{"formula": "ordered Sc0.5In0.5N(110)", "sg": "P4/mmm", "case": "4.6 Å thick", "xc": "DFT-PBEsol", "remark": "doubtful: the gap is so narrow that the bands may be crossed or inverted", "theoretical band gap [eV]": 0.05}
{"formula": "CuPt-ordered Ga2AsSb", "sg": "R3m", "case": "(11-20) surface, 8.3 Å film", "xc": "DFT-PBE", "theoretical band gap [eV]": 0.84, "experiment": "bulk GaAs0.5Sb0.5 (alloy, F-43m): band gap 0.81 eV"}
{"formula": "ordered In0.5Al0.5As0.5Sb0.5(11-20)", "sg": "R3m", "case": "8.7 Å thick", "xc": "HSEsol", "theoretical band gap [eV]": 1.50}
{"formula": "hexagonal-diamond Ge", "sg": "P63/mmc", "case": "(10-10) surface, 13.9 Å film, hydrogen-capped", "xc": "WC", "theoretical band gap [eV]": 0.58}
{"formula": "matlockite-type BaFCl", "sg": "P4/nmm", "xc": "GLLB-SC", "theoretical band gap [eV]": 9.59}
{"formula": "Cd2PI(11-20)", "sg": "P3m1", "case": "4.3 Å thick", "xc": "HSE06@PBE", "theoretical band gap [eV]": 3.04}
{"formula": "Cu2Sb2Se5", "sg": "P-3m1", "xc": "PBE+D3(BJ)", "theoretical band gap [eV]": 0.00}
{"formula": "scheelite-type ReAgO4(001)", "case": "5.7 Å thick", "xc": "HSE06@PBE", "theoretical band gap [eV]": 3.73}
{"formula": "ZrTiO4", "sg": "P21212", "case": "(010) surface, 10.3 Å film", "xc": "DFT-HSE06", "theoretical band gap [eV]": 4.43, "experiment": "bulk ZrTiO4 (alloy, Pbcn): band gap 3.65 eV (diffuse reflectance at room temperature)"}
{"formula": "Sn2CdAu", "case": "film, in (10-10) orientation,, ≈12-Å-thick layer with the outermost Sn substituted by Si, indices in the ordered crystal's lattice basis", "xc": "PW91", "theoretical band gap [eV]": 0.00}
{"formula": "GeC", "sg": "P-6m2", "case": "isolated sheet, N = 3 layers", "xc": "rev-vdW-DF2", "theoretical band gap [eV]": 1.45}
{"formula": "NbTi", "sg": "Cmmm", "xc": "DFT-PBE", "theoretical band gap [eV]": 0.00}
{"formula": "GaAl3N4", "sg": "Cm", "case": "(010) surface, 7.8 Å film", "xc": "HSE06@PBE", "theoretical band gap [eV]": 3.72, "experiment": "Al0.75Ga0.25N (alloy, wurtzite, P63mc): band gap 5.25 eV (film, 300 K, deep-UV photoluminescence)"}
{"formula": "Zr2NC", "sg": "R-3m", "case": "(11-20) surface, 9.8 Å film", "xc": "DFT-PBEsol", "theoretical band gap [eV]": 0.00}
{"formula": "NiRu(110)", "sg": "P4/mmm", "case": "9.2 Å thick", "xc": "DFT-PBE", "theoretical band gap [eV]": 0.00}
{"formula": "cubic ZrSrO3", "xc": "DFT-PBE", "theoretical band gap [eV]": 3.33}
{"formula": "alpha-LiAlO2", "sg": "R-3m", "case": "(11-20) surface, 4.2 Å film", "xc": "HSE06@PBE", "theoretical band gap [eV]": 4.15}
{"formula": "Si3N4", "case": "film, in (0001) orientation,, thickness ≈ 7 Å, As substituted for the outermost N", "xc": "HSE06@PBE", "theoretical band gap [eV]": 1.90}
{"formula": "Sb6STe8", "sg": "C2/m", "case": "isolated sheet, 1L", "xc": "DFT (LDA)", "theoretical band gap [eV]": 0.67}
{"formula": "W2VSi6", "sg": "C2/m", "xc": "DFT-PBEsol", "theoretical band gap [eV]": 0.00}
{"formula": "ordered W0.5Mo0.5Te2", "sg": "C2/m", "xc": "HSE06@PBE", "theoretical band gap [eV]": 1.01}
{"formula": "ordered Mg0.5Zn0.5O", "sg": "Cmmm", "xc": "DFT-HSE06", "theoretical band gap [eV]": 3.73, "experiment": "Mg0.5Zn0.5O (alloy, P63mc): band gap 4.5 eV (film)"}
{"formula": "ordered Al0.5Ga1.5NP", "sg": "P3m1", "xc": "r2SCAN+D3(BJ)-ATM", "theoretical band gap [eV]": 0.00}
{"formula": "Bi2Sb4Te9", "sg": "Cm", "case": "isolated sheet, 1L", "xc": "r2SCAN+D3(BJ)", "theoretical band gap [eV]": 0.99}
{"formula": "ordered Sr0.5Ca0.5Zr0.5Ti0.5O3", "sg": "I-4", "xc": "r2SCANh", "theoretical band gap [eV]": 4.28}
{"formula": "AlSc2B5N8", "sg": "Cm", "xc": "mBJ", "theoretical band gap [eV]": 3.06}
{"formula": "tetragonal MoSrO4(001)", "case": "9.1 Å thick", "xc": "DFT-PBEsol", "theoretical band gap [eV]": 3.68}
{"formula": "rhombohedral graphite (C)", "case": "isolated sheet, 1L", "xc": "rSCAN", "theoretical band gap [eV]": 0.00, "experiment": "C (graphene, P6/mmm): band gap 0.0 eV (monolayer)"}
{"formula": "rhombohedral MoS2", "case": "isolated sheet, N = 2 layers", "xc": "HSE06@PBE", "theoretical band gap [eV]": 1.77}
{"formula": "TiS2", "sg": "P-3m1", "xc": "rVV10", "theoretical band gap [eV]": 0.00, "experiment": "band gap 0.2 eV (approximate, degenerate semiconductor)"}
{"formula": "TaAlO4(110)", "sg": "C2/m", "case": "7.2 Å thick", "xc": "HSE06@PBE", "theoretical band gap [eV]": 5.90}
{"formula": "PtPdAuIn", "sg": "Pmm2", "case": "(110) surface, 9.5 Å film", "xc": "DFT-PBEsol", "theoretical band gap [eV]": 0.00}